First-principles data

PET-OMAD-S+D3(BJ) (machine-learned potential) gives InSbSe3 (R3m) a Hill-averaged shear modulus GH of 21.30 GPa, an isotropic Young's modulus in the Voigt–Reuss–Hill (VRH) scheme of 55.86 GPa, a single-crystal elastic constant C11 of 87.12 GPa, a single-crystal elastic constant C12 of 39.76 GPa, a single-crystal elastic constant C13 of 34.37 GPa and a single-crystal elastic constant C33 of 61.63 GPa.
As measured, unstrained YTaO4 (P2/c) has a volume of 12.25 Å³/atom (diffraction). GGA-PBEsol predicts that yttrium tantalate (P2_1) ((001) plane strained biaxially by +0.8%) has an average volume per atom of 11.8 Å³ per atom.
GGA-PBE gives Sr2VPtO6 (P4/mmm) an average volume per atom of 12.5 Å³ per atom.
GGA-PBEsol predicts that ScYN2 (P4/mmm) (remark: without LO-TO splitting) has a maximum zone-center phonon frequency (no LO-TO splitting) of 527 cm⁻¹.
PET-OMAD-S (machine-learned potential) gives WNi2Al (Fm-3m) an average volume per atom of 12.5 Å³ per atom.
MACE-MPA-0 (machine-learned potential) predicts that VNiSi (F-43m) (lattice fixed to that of TaNiSi) has a bulk modulus B of 98 GPa.
HSE06 predicts that a two-dimensional crystal of tungsten disulfide has a theoretical Eg^dir of 2.263 eV.
GGA-PBEsol predicts that GeSi4C5 (P3m1) has a ΔEf of -0.14 eV/atom.
r²SCAN predicts that Ti2Fe4SnC (P4/mmm) (-2.4% biaxial strain in the (100) plane) has a theoretical energy band gap of 0.00 eV.
GGA-PBE predicts that HgTiNSb (P3m1) has an average volume per atom of 24.5 Å³ per atom.
GGA-PBEsol gives Li2FeTe2 (P-4m2) (remark: not the ground state) a magnetic moment of 0.80 μ_B/atom.
When unstrained NbFe2 (C14, P63/mmc) is measured, a = 4.84, c = 7.88 Å. GGA-PBE gives C14 Laves phase NbFe2 (P63/mmc) (+1% biaxial strain in the (0001) plane) a length of lattice vector a of 4.842 Å, a c lattice constant of 7.778 Å, a crystal density of 8.604 g/cc, a mean nearest-neighbour distance of 2.530 Å, a minimum distance from Nb to its nearest neighbors of 2.794 Å and a largest Nb–ligand distance in the first coordination shell of 2.958 Å.
PBE+D3 gives Ca2In2O5 (Ima2) (remark: doubtful: the differences between the cells may be largely numerical noise or rounding) an electron effective mass of 0.33 mₑ.
optB86b-vdW gives Ge3Si7 (Imm2) ((001) plane strained biaxially by +1.6%) (remark: doubtful: the gap is so narrow that the bands may be inverted) an electron effective mass of 0.24 mₑ.
SevenNet-l3i5+D3(BJ) (machine-learned potential) gives W3MoSe8 (Pmm2) an average volume per atom of 20.0 Å³ per atom.
optB88-vdW predicts that TiNbO4 (P-4m2) (at a pressure of 6 GPa) has a magnetic moment of 0.15 μ_B/atom.